First-principles data

According to r²SCAN, AlGa₂In₂Sb₅ in C222, No. 21 has a V/N of 31 Å^3/atom.
At the evGW0@r²SCAN level, Hf₂PtS₂Se₄ in Cm, No. 8 (under uniaxial strain of -2% in the [001] direction) shows a theoretical E_gap of 1.7 eV.
At the PET-OMat-S (machine-learned potential) level, AlGa₄N₈ScY₂ in Amm2, No. 38 shows a V/N of 13 Å^3/atom.
According to GGA-PBEsol, GaMn₂Nb in Fm3̄m, No. 225 (AFM, alternating (111) planes) has a V/N of 13 Å^3/atom.
According to HLE16, MgO₃Zn₂ in P3̄m1, No. 164 ((0001) in-plane biaxial strain of +1.6%) has a theoretical E_gap of 3.0 eV. Measurements on MgO3Zn2 (alloy, P63mc) find a band gap of 3.99 eV (film, optical transmission).
According to HLE16, Cd₄GeHfO₈ in C2/m, No. 12 (remark: doubtful) has a reciprocal of the direction-averaged inverse hole effective mass of 2.444 m0.
According to GGA-PBEsol, MoNi3 in Pmmm (remark: without LO-TO splitting) has a top zone-centre optical mode of 272 cm^-1.
At the RPA@r²SCAN level, Ga₃PtRu₂ in P4/mmm, No. 123 (remark: doubtful: it includes the strain energy of another functional's geometry) shows a ΔEf of -0.5 eV atom⁻¹.
According to vdW-DF-cx, B4N2PAs in Cm has a D(E) averaged from about 0.2 eV below to about 0.2 eV above EF of 0.140 states/eV per atom.
At the evGW@r²SCAN level, Cs2LiInCl6 in Fm-3m shows a theoretical E_gap of 6.3 eV.
At the HSE level, BC₂Mo₂Sc₂ in P1, No. 1 shows a ΔEf of -0.4 eV atom⁻¹.
According to HSE, BiCa₂O₆Os in R3̄, No. 148 has a net spin moment of 0.3 Bohr magnetons per atom.
According to r²SCAN+D3(BJ), Cd3Hg5O8 in P1 (at 8 GPa) has a maximum distance from Cd to its first-shell neighbors of 2.386 Å and a volume change of -7.116 %.
At the SevenNet-l3i5 (machine-learned potential) level, Hg₂Se₄TeZn₃ in R3m, No. 160 shows a compression modulus of 48 GPa.
According to HSE, Ag₂Hg₅V in I4/mmm, No. 139 (remark: doubtful: it includes the strain energy of another functional's geometry) has a ΔEf of 0.0 eV atom⁻¹.
According to GGA-PBEsol, Ga₂In₄LaPt in P4/mmm, No. 123 has a D(E) averaged from about 0.2 eV below to about 0.2 eV above EF of 0.294 states/eV per atom.
At the HISS+SOC level, Ag₂LiRbSe₂ in C2/m, No. 12 shows a V/N of 33 Å^3/atom.
According to B3LYP, Hg₃Se₄Te₂Zn₃ in P3m1, No. 156 (remark: doubtful: the k-mesh, or the interpolation on it, may be too coarse) has a theoretical minimum vertical band gap of 0.391 eV.
At the GGA-PBEsol level, HgZn3S4 in Amm2 (Ima2 order) shows a ΔEf of -0.6 eV atom⁻¹.
According to rev-vdW-DF2, O₆Si₃Sn in R3, No. 146 (keeping the SnGe₃O₆ lattice) has a G_VRH of 20.13 GPa, a Hill-averaged Young's modulus of 48.88 GPa, an elastic tensor component C11 of 143.7 GPa, an elastic tensor component C12 of 59.82 GPa and an elastic tensor component C13 of -2.61 GPa.
At the GLLB-SC level, perovskite KTO ((110) in-plane biaxial strain of +2%) (remark: doubtful) shows a reciprocal of the direction-averaged inverse hole effective mass of 1.731 m0.
According to TM, C15 Cr₂Nb has a D(E) averaged from about 0.2 eV below to about 0.2 eV above EF of 1.097 states/eV per atom.
At the GGA-PBEsol level, S₇SeSnZn₇ in P3m1, No. 156 shows a V/N of 21 Å^3/atom.
At the r²SCAN level, NbCu3Al in Cmcm shows a V/N of 13 Å^3/atom.